First-principles data

Compound  Space group  System  Functional  Remark  Result  experiment
NiCu  Pm-3m  P = 12 GPa  WC  doubtful  density of states within about 0.2 eV of the Fermi level 1.214 states/eV per atom; spin polarisation near the Fermi level -36.81 %  -
ReGe2  I4/mmm  -  PBEsol  -  density of states within about 0.2 eV of the Fermi level 0.516 states/eV per atom; mean Fermi velocity 5.868 10⁵ m/s; shear modulus (Hill average) 96.23 GPa; Young's modulus (Hill average) 246.7 GPa; energy relative to the C2/m structure 183.9 meV/atom; Poisson's ratio (Hill average) 0.282  -
VTaTe4  P2/m  -  PBE  -  density of states within about 0.2 eV of the Fermi level 0.559 states/eV per atom; spin polarisation near the Fermi level 12.92 %; largest spin moment on one atom 1.227 μB  -
Pb2SiC  Pmm2  uniaxial [001] strain of -3.6%  optB88-vdW  -  density of states within about 0.2 eV of the Fermi level 0.352 states/eV per atom; mean Fermi velocity 8.855 10⁵ m/s  -
VPtS4  P2/m  -  PBE  -  density of states within about 0.2 eV of the Fermi level 0.416 states/eV per atom; spin polarisation near the Fermi level 76.03 %; largest spin moment on one atom 1.115 μB  -
Ni3CuIn2  P-6m2  P = 3 GPa  PBE  -  density of states within about 0.2 eV of the Fermi level 0.510 states/eV per atom  -
Hg2AsCl  R3m  -  PW91  -  density of states within about 0.2 eV of the Fermi level 0.165 states/eV per atom  -
bcc Fe  -  -  rev-vdW-DF2  -  density of states within about 0.2 eV of the Fermi level 0.976 states/eV per atom; mean Fermi velocity 4.061 10⁵ m/s; spin polarisation near the Fermi level 44.39 %; shear modulus (Hill average) 94.44 GPa; Young's modulus (Hill average) 246.1 GPa; elastic constant C11 303.0 GPa  shear modulus = 81.6 GPa (293 K, soft), Young's modulus = 205 GPa (polycrystal, mean of compiled measurements), C11 = 241 GPa (α, 298 K)
L11 CuPt  -  at the lattice parameters of NiPt  PBEsol  -  density of states within about 0.2 eV of the Fermi level 0.409 states/eV per atom; mean Fermi velocity 7.538 10⁵ m/s  -
W2VN3  Immm  -  PBEsol  not the ground state  density of states within about 0.2 eV of the Fermi level 0.686 states/eV per atom; spin polarisation near the Fermi level 28.63 %; largest spin moment on one atom 1.347 μB  -
MgZn3S4  Pm-3m  -  LDA  doubtful  density of states within about 0.2 eV of the Fermi level 0.105 states/eV per atom  -
YScSn  I4/mmm  -  LDA  -  density of states within about 0.2 eV of the Fermi level 1.316 states/eV per atom  -